- monoclinic H2KO2P in C2/c: r2SCAN volume 14.1 Å³ per atom [experimental value: volume = 14.32 Å³/atom (296 K, diffraction)]
- triclinic C17H16O2S in P-1: r2SCAN+rVV10 volume 9.1 Å³ per atom
- hexagonal Ga3HfSc5 in P6_3/mcm: r2SCAN volume 20.1 Å³ per atom
- tetragonal CrO4Sn in I-4m2: r2SCAN+U volume 12.1 Å³ per atom